rocksalt LiCl [Fm-3m]; SCAN; volume 16.7 Å³ per atom [measured: volume = 17.00 Å³/atom (diffraction)]
hcp Re [P6_3/mmc]; PBE (remark: without LO-TO splitting); highest zone-center phonon frequency 112 cm⁻¹
akimotoite (MgSiO3) [R-3], -3% biaxial strain in the (0001) plane; HSE06; calculated smallest direct gap 8.219 eV [measured: unstrained MgSiO3 (enstatite, Pbca): band gap = 8.8 eV (300 K, normal-incidence specular reflectance)]
CoPdB [Fmmm]; WC; net magnetic moment 0.30 μB per atom
CaTaNb2O6 [Amm2]; LDA; formation energy -2.72 eV per atom
AlSb, -1.6% uniaxial strain along [110]; GW (G0W0@PBEsol); calculated band gap 1.54 eV [measured: unstrained AlSb (F-43m): band gap = 1.6 eV (300 K)]
LaScO3 [P3m1]; MACE-MPA-0 (machine-learned potential); volume 14.3 Å³ per atom [measured: LaScO3 (Pnma): volume = 13.31 Å³/atom (diffraction)]
Ga2AlP2Sb [Imm2]; HSE06+D3(BJ); calculated smallest direct gap 1.464 eV
AuGa3 [Pm-3n], at 5 GPa; r2SCAN+SOC; volume 16.6 Å³ per atom
CoAl4 [Ccce], on the lattice of PdAl4; PBEsol; mean distance to the nearest neighbour 2.429 Å; mean distance from the Co site to its 8 nearest neighbours 2.431 Å
InFe3O6 [R3], -1.5% biaxial strain in the (0001) plane; PBEsol; largest spin moment on one atom 3.719 μB; mean in-plane stress, positive in tension -5.194 GPa
Li4AgCl5 [R-3m], -1% uniaxial strain along [11-20]; PBE; mean electron effective mass 0.72 electron masses